How well do first-principles methods describe Ba3Lu4O9 (R3)?

Lattice constant c
- calculated, HSE06: 24.99 Å
- calculated, r2SCAN: 24.87 Å
- expt.: 24.753 Å (diffraction)

Band gap
- calculated, GW (G0W0 from r2SCAN): 5.47 eV
- calculated, PBE: 3.45 eV
- calculated, r2SCAN: 3.95 eV
- calculated, PBEsol: 3.42 eV
- calculated, DD-r2SCANH with spin-orbit coupling: 6.02 eV
- calculated, DD-RSH-CAM: 6.32 eV
- calculated, HISS+SOC: 5.69 eV
- calculated, HSE06: 5.00 eV
- calculated, mBEEF: 4.34 eV
- calculated, TASK: 5.46 eV
- calculated, HSEsol: 4.89 eV
- calculated, DD-RSH-CAM with spin-orbit coupling: 6.26 eV
- calculated, LDA: 3.28 eV
- calculated, vdW-DF2: 3.46 eV
- expt.: 5.64 eV (powder, diffuse reflectance)

Lattice constant a
- calculated, r2SCAN: 5.999 Å
- calculated, HSE06: 6.014 Å
- expt.: 6.03 Å (diffraction)

Volume
- calculated, PBE: 16.52 Å³/atom
- calculated, PBEsol: 15.86 Å³/atom
- calculated, r2SCAN0: 16.05 Å³/atom
- calculated, r2SCAN+D3(BJ): 16 Å³/atom
- calculated, PET-OMat-S (machine-learned potential): 16.35 Å³/atom
- calculated, MACE-MPA-0 (machine-learned potential): 16.41 Å³/atom
- calculated, HSE06: 16.23 Å³/atom
- calculated, MACE-MPA-0+D3(BJ) (machine-learned potential): 16.07 Å³/atom
- calculated, r2SCAN: 16.15 Å³/atom
- calculated, r2SCAN+rVV10: 15.96 Å³/atom
- calculated, PBEsol+D3(BJ): 15.64 Å³/atom
- calculated, CHGNet 0.3.0+D3(BJ) (machine-learned potential): 16.04 Å³/atom
- calculated, mBEEF: 16.34 Å³/atom
- expt.: 16.24 Å³/atom (diffraction)